compound; symmetry; case; lab value; method; remark; result
F2H2OV2; C2/c; -; -; PBEsol; -; magnetization M 0.6 μ_B/atom
In6WO12; R-3; +1.5% biaxial strain in the (11-20) plane, other dimensions held; -; r2SCAN; -; average in-plane stress (σxx + σyy)/2 (tensile > 0) 5.579 GPa
PPtRu; F-43m; biaxial ε∥ = +1%, (110) plane; -; PET-OMAD-S (machine-learned potential); -; "total energy per atom referenced to zero strain 2.722 meV/atom; average in-plane stress (σxx + σyy)/2 (tensile > 0) 2.983 GPa"
BaMgNi5P2; P4/mmm; +1% strain applied along the [110] axis; -; r2SCAN; -; "N(E) within ~0.2 eV of EF 0.622 states/eV per atom; total energy per atom referenced to zero strain 0.015 meV/atom; uniaxial stress σ (positive in tension) 0.150 GPa"
YHfTaO6; P-31c; -; -; r2SCAN; -; ΔEf -3.6 eV/atom
MoSe2; R-3m; -; -; r2SCAN+rVV10; -; N(E) within ~0.2 eV of EF 0.357 states/eV per atom
CuPdTa4; P4/mmm; -; -; PBEsol; without LO-TO splitting; top zone-centre optical mode 213 cm-1
Fe3NiPd2; C2/m; at p = 9 GPa; -; HSE06; -; magnetization M 1.8 μ_B/atom
Sc2InGaN4; Imm2; -; -; WC; doubtful: it includes the strain energy of another functional's geometry; configurational energy (Amm2 ordering taken as zero) -14.16 meV/atom
O8Pb5Sn3; Cm; -; -; HSE06; -; average Sn-site bond length (6 nearest neighbors) 2.642 Å
N2TeZr2; Immm; -; -; r2SCANh; -; "onset energy of strong light absorption (abs. coeff. 10/μm) 3.012 eV; reflectance at 589 nm 27.25 %; n at 589 nm 3.184; imaginary part of the refractive index at 589 nm 0.048; n at 193 nm 2.012; imaginary part of the refractive index at 193 nm 1.547"
Cr3Ta2W6; C2/m; -; -; HSE06; -; ΔEf 0.3 eV/atom
CuPdRhZr; Pmmm; -; -; PBEsol; without LO-TO splitting; top zone-centre optical mode 221 cm-1
MnFe2Pt2Pd; P4/mmm; -; -; PET-OMat-S (machine-learned potential); -; frequency of the lowest Γ-point optical mode (negative values denote imaginary frequencies) 59.63 cm-1
Cs2Cu2Te4Zr; C2; -; -; PET-OMAD-S (machine-learned potential); -; "maximum phonon frequency at Γ (simulation cell) 245.4 cm-1; energy per atom referenced to the C222-ordered phase with 100% unlike pairs 108.8 meV/atom"
Pd8SeS; P-4; +1.6% uniaxial strain along [100]; -; r2SCAN; -; "N(E) within ~0.2 eV of EF 0.490 states/eV per atom; total energy per atom referenced to zero strain 1.466 meV/atom; uniaxial stress σ (positive in tension) 1.884 GPa"
BaO12Sc2Se4; P-1; -; -; mBEEF; -; electron effective mass 1.43 mₑ
BiGaNb6; Pm-3; -; -; PBEsol; doubtful: the cell is unstable against strain in DFT; "C11 235.6 GPa; C12 143.1 GPa; C44 -59.38 GPa"
2H-molybdenum disulphide; P63/mmc; at p = 2 GPa; -; RPA@r2SCAN; -; enthalpy referenced to the octahedrally coordinated 1T polymorph -301.0 meV/atom
AlSe2; P63/mmc; -; -; r2SCAN+rVV10; doubtful: it includes the strain energy of another functional's geometry; energy relative to the P1 phase 231.5 meV/atom
C10H22; P-1; at 1 GPa; -; CAM-B3LYP; -; calculated minimum vertical band gap 11.53 eV
chalcopyrite silver thiogallate; -; +1% strain applied along the [100] axis; unstrained AgGaS2 (I-42d): volume = 21.15 Å³/atom (diffraction); WC; -; volume per atom 21 Å³ per atom
B2Al4As5P; P3m1; -; -; SevenNet-l3i5 (machine-learned potential); -; bulk modulus B0 76 GPa
AsO3Sc; R3m; -; -; mTASK; doubtful; hole eff. mass (directional harmonic avg.) 2.917 mₑ
In2Mg3O6; R3m; -; -; LDA; -; volume per atom 13 Å³ per atom
Zr3CP; Cmcm; -; -; optB88-vdW; doubtful: it includes the strain energy of another functional's geometry; ΔEf -1.2 eV/atom
KAlSTe; I212121; on the lattice of AgAlSTe; -; PBEsol; -; "mean nearest-neighbour distance 2.407 Å; average K-site bond length (4 nearest neighbors) 2.860 Å"
Au4Ca3Nb; P4/mmm; -; -; mTASK; -; N(E) within ~0.2 eV of EF 0.706 states/eV per atom
ordered HgS0.5Se0.5; R3m; ordered, space group R3m, 12% unlike pairs; -; PBEsol+D3; doubtful: it includes the strain energy of another functional's geometry; ΔEf -0.3 eV/atom
BiSSbTe2; Cm; -; -; LAK; -; N(E) within ~0.2 eV of EF 0.077 states/eV per atom
CdHgS2; Pna21; +1.5% biaxial strain in the (001) plane; -; mTASK; -; hole eff. mass (directional harmonic avg.) 0.359 mₑ
Cu2RhCo4Ni; P4/mmm; -; -; HSE06; doubtful: it includes the strain energy of another functional's geometry; ΔEf 0.0 eV/atom